| Compound | Symmetry | Case | Theory | Remark | Result | measured |
|---|---|---|---|---|---|---|
| alpha-quartz GeO2 | P3121 | - | r2SCAN+rVV10 | - | formation energy -1.80 eV/atom | formation enthalpy -131.7 kcal/mol, or -1.904 eV/atom (quartz type) |
| SnGa2GeS6 | Fdd2 | - | r2SCAN, corrected for spin-orbit coupling | - | formation energy -0.59 eV/atom | - |
| In2Te3 (diindium tritelluride) | Imm2 | r2SCAN+rVV10 optimized structure | G0W0 from r2SCAN | - | calculated band gap 1.21 eV | In2Te3 (F-43m): band gap 1.2 eV |
| CaC2-type barium acetylide | - | - | revPBE+D3 | - | lattice constant a 4.371 Å; lattice constant c 7.209 Å | a = 4.41, c = 7.07 Å (CaC2 type) |
| SrZrO3 (strontium zirconium oxide) | Pnma | - | GGA-PBEsol | - | volume 13.7 Å³/atom | volume 13.79 Å³/atom (diffraction) |
| BiTeI | P3m1 | - | HSE06+D3 | - | electronic permittivity 11.8 | electronic permittivity 19 (in the basal plane) |
| rock-salt titanium mononitride | - | - | rev-vdW-DF2 | - | formation energy -1.93 eV/atom | formation enthalpy -336 kJ/mol (NaCl type, 298 K) |
| YCu | Pm-3m | - | PBE0 | - | formation energy -0.21 eV/atom | formation enthalpy -39 kJ/mol |
| B19 TiPd | Pmma | - | r2SCAN+D4 | in its own antiferromagnetic order | net magnetic moment 0.00 μB/atom | - |
| PrB6 (praseodymium hexaboride) | Pm-3m | - | optB88-vdW | - | lattice constant a 4.144 Å | a = 4.13 Å (cubic, X-ray diffraction) |
| dolomite (calcium magnesium dicarbonate) | - | - | r2SCAN0 | - | isotropic shear modulus 50.1 GPa; isotropic Young's modulus 129 GPa; isotropic Poisson's ratio 0.291; elastic constant C11 222 GPa; elastic constant C12 74.2 GPa; elastic constant C13 64.3 GPa | shear modulus 45.7 GPa (dolomite, 298 K, Voigt-Reuss-Hill average), Young's modulus 116.6 GPa (dolomite), Poisson's ratio 0.295 (dolomite), C11 205 GPa (ultrasonic), C12 71 GPa (ultrasonic), C13 57.4 GPa (ultrasonic) |
| wulfenite (PbMoO4) | I41/a | - | MS2 | - | bulk modulus 75 GPa | bulk modulus 64 GPa (scheelite, single crystal, single-crystal x-ray diffraction up to 4 GPa) |
| α-cobalt(II) orthosilicate | - | - | LAK | - | volume 10.8 Å³/atom | volume 10.56 Å³/atom (300 K, diffraction) |
| spinel CdCr2Se4 | Fd-3m | - | GGA-PBE | - | volume 22.9 Å³/atom | volume 22.12 Å³/atom (diffraction) |
| K2S (dipotassium sulfide) | Fm-3m | - | HSE | - | volume 34.0 Å³/atom | volume 33.65 Å³/atom (diffraction) |
| MgO (magnesia) | Fm-3m | - | vdW-DF2 | without LO-TO splitting | highest zone-center phonon frequency 350 cm-1 | highest zone-centre phonon 396 cm⁻¹ (rocksalt, single crystal, 300 K, infrared spectroscopic ellipsometry) |